{"compound": "Sr2CuAuO4", "space_group": "C2/m", "method": "r2SCAN", "calculated smallest direct gap [eV]": 1.362}
{"compound": "carbon dioxide-III", "system": "-1.2% [100] uniaxial strain", "method": "DD-r2SCANH", "calculated smallest direct gap [eV]": 12.38}
{"compound": "Hf2ZrSn2Se10", "space_group": "P-3m1", "system": "-2% biaxial strain in the (0001) plane", "method": "r2SCAN", "calculated smallest direct gap [eV]": 1.234}
{"compound": "indium(III) sulfide", "space_group": "Cc", "system": "-1.5% [010] uniaxial strain", "experiment": "unstrained In2S3 (β, tetragonal, spinel type, I41/amd): smallest direct gap = 2.03 eV", "method": "PBEsol+D3", "calculated smallest direct gap [eV]": 1.736}
{"compound": "Sn₂HfF₈", "space_group": "C2/m", "system": "(001)-plane biaxial strain: +1.5%", "method": "HSE06", "calculated smallest direct gap [eV]": 5.248}
{"compound": "Ba2SBr2", "space_group": "R-3m", "system": "on the lattice of Pb2SBr2", "method": "LDA", "calculated smallest direct gap [eV]": 2.732}
{"compound": "CsMg₃ZnPAs₂", "space_group": "Pmm2", "system": "(010) plane strained biaxially by -1.5%, remaining dimensions unchanged", "method": "LDA", "calculated smallest direct gap [eV]": 0.943}
{"compound": "PbTi2SnO6", "space_group": "Amm2", "method": "DD-r2SCANH", "calculated smallest direct gap [eV]": 2.902}
{"compound": "sulfur", "space_group": "P3₂21", "system": "(11-20)-plane biaxial strain: +4.5%", "method": "evGW@r2SCAN", "calculated smallest direct gap [eV]": 4.311}
{"compound": "Sr3PbS4", "space_group": "P4/mmm", "method": "PBEsol", "calculated smallest direct gap [eV]": 1.258}
{"compound": "barium pyroarsenate", "space_group": "C2/m", "method": "HSE06", "calculated smallest direct gap [eV]": 5.630}
{"compound": "CdPb3Se4", "space_group": "I-42m", "method": "B3PW91", "calculated smallest direct gap [eV]": 1.854}
{"compound": "Ge₂STe", "space_group": "R3m", "system": "(0001)-plane biaxial strain: +1.5%", "method": "HSE06@PBE", "calculated smallest direct gap [eV]": 0.445}
{"compound": "La3Cu3Bi4", "space_group": "I-43d", "system": "+2% uniaxial strain along [110], other dimensions held", "method": "r2SCAN", "calculated smallest direct gap [eV]": 0.434}
{"compound": "rhombohedral aluminum carbide", "system": "under +2.25% shear between [0001] and [11-20]", "method": "r2SCAN", "calculated smallest direct gap [eV]": 2.353}
{"compound": "Li₄UO₅", "space_group": "I4/m", "system": "(001)-plane biaxial strain: +1.5%", "method": "HSE06", "calculated smallest direct gap [eV]": 4.213, "elastic strain energy [meV/atom]": 1.864, "average of the two in-plane principal stresses (tension taken as positive) [GPa]": 1.949}
{"compound": "Ba₂Al₂O₅", "space_group": "P4/mmm", "system": "pressurized to 20 GPa", "method": "DD-r2SCANH", "calculated smallest direct gap [eV]": 3.460}
{"compound": "PdN₂F₁₄", "space_group": "I4/m", "method": "HSE06+D3", "calculated smallest direct gap [eV]": 4.774}
{"compound": "Cd₃Sn₄GeO₈", "space_group": "Pm", "system": "pressurized to 3 GPa", "method": "r2SCAN+rVV10", "remark": "doubtful: this method may have relaxed the cell to another structure than the given one", "calculated smallest direct gap [eV]": 1.225}
{"compound": "wurtzite zinc telluride", "space_group": "P6₃mc", "system": "(10-10)-plane biaxial strain: -1.6%", "experiment": "ZnTe (P63mc): band gap = 2.3 eV (nanostructure, micro-photoluminescence of single nanowires at room temperature)", "method": "DD-r2SCANH", "calculated smallest direct gap [eV]": 2.434}
{"compound": "Bi2Sb4SeTe8", "space_group": "P3m1", "method": "LDA", "calculated smallest direct gap [eV]": 0.200}
{"compound": "Cd₄SnSe₅", "space_group": "I-4", "system": "same cell size and shape as Cd₄ZnSe₅", "method": "HSE06", "calculated smallest direct gap [eV]": 1.903, "mh* (harmonic average over directions) [m₀]": 4.118}
{"compound": "Al2SSe2", "space_group": "P-3m1", "method": "HSE06+D3(BJ)", "calculated smallest direct gap [eV]": 2.123}
{"compound": "Ge₃Cl₈", "space_group": "F-43c", "system": "pressurized to 6 GPa", "method": "M05", "calculated smallest direct gap [eV]": 5.863}
{"compound": "Al₂TeSe", "space_group": "P-3m1", "method": "BEEF-vdW", "calculated smallest direct gap [eV]": 1.593}
{"compound": "Ru₂As₂TeSe", "space_group": "P-1", "system": "pressurized to 4 GPa", "method": "TASK", "calculated smallest direct gap [eV]": 1.259}
{"compound": "CaCd₅Se₆", "space_group": "C2/m", "method": "M11", "calculated smallest direct gap [eV]": 5.924}
{"compound": "CdTiN₂", "space_group": "P3m1", "method": "HSE06", "calculated smallest direct gap [eV]": 1.689, "mh* (harmonic average over directions) [m₀]": 0.408}
{"compound": "C4Te6", "space_group": "P21/c", "method": "SCAN+rVV10", "calculated smallest direct gap [eV]": 0.467}
{"compound": "Sn₃As₄", "space_group": "P-43m", "method": "MS2", "calculated smallest direct gap [eV]": 0.871}
{"compound": "Pb₂SeS", "space_group": "P4/mmm", "system": "under +4.5% shear between [001] and [110]", "experiment": "unstrained PbS0.5Se0.5 (alloy, Fm-3m): band gap = 0.33 eV (300 K)", "method": "HSE06", "calculated smallest direct gap [eV]": 0.546, "elastic strain energy [meV/atom]": 3.540, "shearing stress [GPa]": 0.900}
{"compound": "Zn₂Sb₂O₇", "space_group": "C2/m", "system": "uniaxial [001] strain of +2.4%, laterally clamped", "method": "r2SCAN50", "calculated smallest direct gap [eV]": 6.781}